RPBE predicts that GeSi3O8 (space group C2) has a volume of 15.9 Å³/atom. PBE gives Cd2MgZnS2Se2 (space group Fmm2) (-2.4% uniaxial strain along [010]) a volume of 25.3 Å³/atom. MEAM (force field) gives Fe2Co3Ni3 (space group Pmmm) (+1.2% uniaxial strain along [100]) a volume of 11.3 Å³/atom. r2SCAN predicts that Ni₂PbO₃ (space group Cmmm) (P = 2 GPa) has a volume of 13.2 Å³/atom. PBEsol predicts that SiCO₄ (space group P2) ((010) in-plane biaxial strain of -3.6%) has a volume of 9.1 Å³/atom. r2SCAN predicts that CSi₁₃ (space group R3) has a volume of 18.4 Å³/atom. GFN1-xTB (tight binding) gives fcc Ir (space group Fm-3m) (at 12 GPa) a volume of 14.5 Å³/atom. Measurements on Ir (Fm-3m) at ambient pressure find a volume of 14.15 Å³/atom (diffraction). PBEsol gives Si₂As₂O (space group Cmc2₁) ((100) in-plane biaxial strain of -2.25%) a volume of 19.0 Å³/atom. PBEsol predicts that Tl₃HgNa₄ (space group P-4m2) has a volume of 24.9 Å³/atom. PBEsol gives GaScN₂ (space group R-3m) (P = 12 GPa) a volume of 9.8 Å³/atom. MACE-MPA-0 (machine-learned potential) gives Ni₆CoMn (space group P4/mmm) (+2% strain applied along the [001] axis) a volume of 11.3 Å³/atom. r2SCAN gives rhodochrosite (MnCO3) (space group R-3c) (-1% biaxial strain in the (10-10) plane) a volume of 10.1 Å³/atom. Experimentally, unstrained MnCO3 (R-3c) has a volume of 10.29 Å³/atom (295 K, diffraction).